Simulation summary

Ga2Te3 (Imm2); AM05 (remark: doubtful: the gap is so narrow that the bands may be crossed or inverted); calculated band gap: 0.13 eV [lab value: Ga2Te3 (sphalerite type, F-43m): band gap = 1.1 eV]
As1 Bi1 Cd2 Sb2 Sn2 (C2, #5); HSE12s; calculated band gap: 0.00 eV
Hf1 P1 Se1 (Immm, #71); HSE06; calculated band gap: 0.00 eV
Hf3CN2 (I4/mmm); BEEF-vdW; calculated band gap: 0.00 eV
Ge1 Hf1 Ta1 (Ima2, #46); HSE06; calculated band gap: 0.00 eV
Al1 Mg1 Rh1 Ti1 (F-43m, #216); HSE06; calculated band gap: 1.15 eV
NaInO2 (P63/mmc), on the lattice of NaYO2; HSE06; calculated band gap: 2.81 eV [lab value: unstrained NaInO2 (rhombohedral delafossite, R-3m): band gap = 3.9 eV (powder, diffuse reflectance spectroscopy)]
trigonal BaSi2, P = 4 GPa; HSE06; calculated band gap: 0.00 eV [lab value: BaSi2 (phase not stated) at ambient pressure: band gap = 1.3 eV (indirect, approximate)]
Ag2CdGeSe3Te (Cm), +1.6% biaxial strain in the (010) plane, other dimensions held; HSE06; calculated band gap: 0.63 eV
Ag2 Ba1 S2 (I41/amd, #141); HSE06; calculated band gap: 3.18 eV
As1 Sc2 Se1 (C2/m, #12); LDA; calculated band gap: 0.00 eV
GaAl3P3As (Pmm2); SCAN; calculated band gap: 1.71 eV
LaZnAuAg (R3m); HSE06; calculated band gap: 0.00 eV
Al2 N4 Sn1 Zn1 (I-4, #82); HISS; calculated band gap: 3.86 eV
Sr4ZnIn (P4/mmm), +2.4% uniaxial strain along [001]; PBEsol+D3(BJ); calculated band gap: 0.00 eV
C4 Mo1 Nb2 W1 (Cm, #8); HISS+SOC; calculated band gap: 0.00 eV
Ba2 Se6 Sn1 Ti1 (Fm-3m, #225); HSE06; calculated band gap: 0.00 eV
Al6P3As2Sb (Pmm2); HSE06; calculated band gap: 1.40 eV
rhombohedral KNbO3 (R3m, #160), +2% (11-20) biaxial strain, out-of-plane dimension fixed; GW (G₀W₀@HSE06); calculated band gap: 4.45 eV
Sc3HfSn2N2 (P3m1); HSE12; calculated band gap: 0.00 eV
Ba1 Ge6 Ir2 La1 (Amm2, #38), lattice fixed to that of BaSrIr2Ge6; HSE06; calculated band gap: 0.00 eV
Au1 I2 In1 (C2/m, #12); B1WC; calculated band gap: 0.79 eV
Cu1 Ni1 Sb2 Sr2 (P-6m2, #187); HISS+SOC; calculated band gap: 0.00 eV
tetragonal TlInTe2 (I4/mcm, #140), P = 6 GPa; rSCAN (remark: doubtful: the gap is so narrow that the bands may be crossed or inverted); calculated band gap: 0.05 eV [lab value: TlInTe2 (I4/mcm) at ambient pressure: band gap = 0.86 eV (indirect)]
2H-Si0.5Ge0.5; HSE06; calculated band gap: 0.97 eV [lab value: Si0.5Ge0.5 (alloy, amorphous): optical gap = 1.43 eV (film, hydrogenated a-Si,Ge:H, about 50 at.% Ge, magnetron sputtered, Tauc plot)]
Hf1 O8 Ru2 Ti1 (Cmm2, #35); LDA; calculated band gap: 0.00 eV
As1 F6 Tl1 (R-3, #148), (11-20) plane strained biaxially by -1.5%; BEEF-vdW; calculated band gap: 4.56 eV
NiAgBi4 (P4/mmm); HSE06; calculated band gap: 0.00 eV
Cs1 In2 K1 O2 (Cm, #8), [001]–[010] shear strain: +3.6%; PBEsol; calculated band gap: 0.70 eV
Al1 Ge1 Re1 (P4/nmm, #129), lattice fixed to that of ReAlSi; evGW0@r2SCAN; calculated band gap: 0.30 eV
Lu1 O4 P1 (P4/nbm, #125); RS-DDH; calculated band gap: 7.60 eV [lab value: Lu1 O4 P1 (I41/amd): optical gap = 8.6 eV (host exciton creation energy)]
Hg1 Na1 Sb1 Se4 (I-4, #82), lattice fixed to that of NaHgSbS4; GW (G₀W₀@HSE06); calculated band gap: 2.37 eV